cubic CsRbPtI6 [F-43m], -2.4% biaxial strain in the (111) plane by DFT (PBEsol) => computed smallest direct gap 0.234 eV
tetragonal Sn3In2O6 [I4/mmm] by hybrid DFT (HSE06) => computed smallest direct gap 0.902 eV
Hf4SnO10 [C2/m] by DFT-LDA => computed smallest direct gap 2.599 eV
CaI2 [Pnnm] by DFT-LDA => computed smallest direct gap 3.104 eV
cubic MgZnAl4O8 [F-43m] by DFT-LDA => computed smallest direct gap 4.450 eV
tetragonal YOI [P4/nmm] by HSE06@PBE => computed smallest direct gap 4.710 eV
trigonal GaAl2As2Sb [P3m1] by DFT (r2SCAN) => computed smallest direct gap 0.359 eV
Janus SnSSe [P3m1], at 1 GPa by RPBE => computed smallest direct gap 1.165 eV
RbNbS3 [Amm2] by PBE0 => computed smallest direct gap 2.424 eV
rutile GeO2 [P42/mnm], +1.5% biaxial strain in the (001) plane by LDA (VWN) => computed smallest direct gap 1.014 eV [experimental value: unstrained GeO2 (rutile, P42/mnm): band gap = 4.68 eV (10 K, optical absorption)]
Li2TiMoO6 [R-3] by DFT-LDA => computed smallest direct gap 1.890 eV
Li2RhScO4 [P-3m1] by GW (G₀W₀@PBE) => computed smallest direct gap 2.361 eV